Calculated properties

compound, symmetry, system, measured, theory, remark, result
Co2Cu3, R-3m, -, -, PET-OMat-S (machine-learned potential), -, mean atomic volume 11 Å³/atom
In2CrF4, I4/mmm, -, -, CHGNet 0.3.0 (machine-learned potential), -, mean atomic volume 18 Å³/atom
Ni2NBr, P-4m2, -, -, PET-OMAD-S (machine-learned potential), without LO-TO splitting, highest Γ-point phonon frequency 606 cm^-1
InAlN2, Pmn21, "biaxial ε∥ = +3%, (001) plane", -, PET-MAD-S 1.6 (machine-learned potential), -, mean atomic volume 13 Å³/atom
BaPbZr2O6, Pmm2, "biaxial ε∥ = -1%, (001) plane", -, DFT-PBEsol, without LO-TO splitting, highest Γ-point phonon frequency 737 cm^-1
wurtzite indium arsenide, -, -, "a = 4.274 Å (wurtzite); InAs (sphalerite, F-43m): density = 5.71 g/cm³", DFT (LDA), -, density 5.772 g cm⁻³; average distance from each atom to its closest neighbor 2.606 angstrom; lattice constant a 4.248 angstrom; c 6.986 angstrom; mean distance between the arsenic site and the 4 closest atoms 2.608 angstrom
NiBi2SnO6, Cm, -, -, DFT-PBE, not the ground state, density of states N(E) averaged over approximately EF ± 0.2 eV 0.032 states/eV per atom; spin polarization near the Fermi level 3.34 %
SnSi3, P-4m2, -, -, DFT-PBEsol, -, elastic constant C44 56.22 GPa; Poisson's ratio (Hill) 0.245; calculated Vickers hardness (empirical relation) 7.025 GPa; polycrystalline longitudinal elastic wave velocity vl 6.162 km s⁻¹; transverse sound velocity vt of the polycrystalline aggregate 3.581 km s⁻¹; Debye temperature from elastic constants 414.6 K
NaAu3Se2, P-3m1, -, -, HSE06@PBE, -, computed Eg (direct) 1.787 eV
Sc2AgAl, F-43m, -, -, PET-MAD-S 1.6 (machine-learned potential), -, formation energy -0.1 eV atom⁻¹
wurtzite gallium arsenide, P63mc, +2.4% [0001] uniaxial strain, "unstrained GaAs (zincblende, F-43m): band gap = 1.43 eV", GW (G0W0 from PBE), -, computed bandgap 0.7 eV
10H-silicon carbide, P3m1, +1.2% [1-100] uniaxial strain, unstrained SiC (P3m1): volume = 10.34 Å³/atom (diffraction), Tersoff (force field), -, mean atomic volume 10 Å³/atom
Nb3VO8, C222, -, -, BLYP, doubtful: it includes the strain energy of another functional's geometry, formation energy -2.6 eV atom⁻¹
GeWO5, Pmma, +0.5% [100] uniaxial strain, -, DFT (LDA), -, computed bandgap 0.0 eV
CdHgS2, R3m, -, -, PBE+D3(BJ), without LO-TO splitting, highest Γ-point phonon frequency 289 cm^-1
wurtzite AlN, P63mc, -, "C33 = 390 GPa, C44 = 125 GPa (wurtzite, 298 K)", DFT-r2SCAN, -, elastic constant C33 387.1 GPa; elastic constant C44 124.0 GPa